According to PBE, Sr2RuNbO6 (space group #123) (remark: doubtful) has a spin polarisation in the vicinity of the Fermi level of -44.55 %.

At the PBE level, W2MoO9 (space group #65) (under biaxial strain of +3.6% in the (001) plane, other dimensions fixed) (remark: doubtful: the gap is so narrow that the bands may be inverted) shows a hole effective mass mh* harmonically averaged over directions of 2.004 m_0.

At the PBEsol level, AgLaO2 (space group P63/mmc) shows a lowest zone-center optical phonon frequency (negative if imaginary) of 27.62 cm^-1, a mean high-frequency relative permittivity of 4.917, a static refractive index n(0) averaged over directions of 2.217 and a ne − no of -0.073.

At the PBE level, Ba2OI2 (space group #65) (remark: doubtful) shows a hole effective mass mh* harmonically averaged over directions of 0.639 m_0.

At the PBE+D3(BJ) level, W4SSe7 (space group #6) (under biaxial strain of -1% in the (001) plane) shows a mean atomic volume of 19 Å³/atom.

According to LDA, HfTaO4 (space group #65) (remark: doubtful: it includes the strain energy of another functional's geometry) has a relative total energy (R-3m phase taken as zero) of -54.05 meV per atom.

At the PBEsol level, TaWMoN3 (space group P-6m2) shows a mass density of 13.63 g/cc, a nearest-neighbor distance averaged over all atoms of 2.175 angstrom, a cell length a of 2.876 angstrom, a unit-cell parameter c of 17.10 angstrom and a mean N-site bond distance (CN = 6) of 2.188 angstrom.

According to PBE, Hg2SSe (space group #156) (under biaxial strain of +1% in the (0001) plane) has a calculated bandgap of 0.0 eV.

According to PBEsol, MnVO3 (space group #161) has an electronic density of states near the Fermi level (within about 0.2 eV) of 0.268 states/eV per atom and a maximum site-projected spin moment of 1.148 Bohr magnetons.

According to PBEsol, ZnSc2GeO6 (space group #87) has a mass density of 5.189 g/cc, a nearest-neighbor distance averaged over all atoms of 1.920 angstrom, a cell length a of 5.327 angstrom, a unit-cell parameter c of 7.305 angstrom and a mean Sc-site bond distance (CN = 4) of 2.194 angstrom.

According to PET-MAD-S 1.6 (machine-learned potential), wurtzite zinc sulfide (space group #186) (under biaxial strain of +1.5% in the (10-10) plane) has a mean atomic volume of 20 Å³/atom. When unstrained ZnS (P63mc) is measured, the volume is 19.81 Å³/atom (diffraction).

At the LDA level, HfZrN2 (space group #187) shows an electronic density of states near the Fermi level (within about 0.2 eV) of 0.252 states/eV per atom.

At the LDA level, LuCu2Si2 (space group #139) shows an electronic density of states near the Fermi level (within about 0.2 eV) of 0.201 states/eV per atom.

At the PBEsol level, Nd2V2O7 (space group #227) (under biaxial strain of -1.5% in the (001) plane) shows a mean atomic volume of 12 Å³/atom.

According to PET-OMat-S (machine-learned potential), CoTiNi2Ge4 (space group #6) has a lowest zone-center optical phonon frequency (negative if imaginary) of 79.19 cm^-1.

According to PET-OMat-S+D3(BJ) (machine-learned potential), MoSeTe (space group #160) (+6.75% [1-100]/[11-20] shear strain) has a lowest zone-center optical phonon frequency (negative if imaginary) of 136.3 cm^-1.

At the PBE level, AlB2P3 (space group #156) (+1% uniaxial strain parallel to [0001]) shows an average transverse strain of -0.168 %.

At the r2SCAN level, InGa2Sb2As (space group #156) (6 GPa) shows a hole effective mass mh* harmonically averaged over directions of 0.107 m_0.

According to SevenNet-l3i5 (machine-learned potential), InGa3N2As2 (space group #6) has a Voigt–Reuss–Hill shear modulus of 23.62 GPa, a VRH-averaged elastic modulus E of 63.23 GPa, a Hill-averaged Poisson ratio of 0.339, a HV (empirical estimate) of 3.566 GPa, a longitudinal sound velocity vl (polycrystalline) of 4.143 km/s and a vt (polycrystal) of 2.046 km/s.

At the r²SCAN+rVV10 level, La2FeAl8 (space group #123) shows an electronic density of states near the Fermi level (within about 0.4 eV) of 0.414 states/eV per atom.

At the r²SCAN+SOC level, Ga5In3N8 (space group #156) shows a mean atomic volume of 13 Å³/atom.

At the PBEsol level, NiCu3Al4 (space group #123) shows a heat of formation of -0.3 eV/atom.

According to PBEsol, Mo3CrN4 (space group #187) (P3m1 ordering, 6% unlike pairs) has a mean atomic volume of 9 Å³/atom.

According to HSE06, Cs2Ge2Br3I3 (space group #47) (using the Cs2Sn2Br3I3 cell parameters) has a calculated direct gap Eg,dir of 1.543 eV.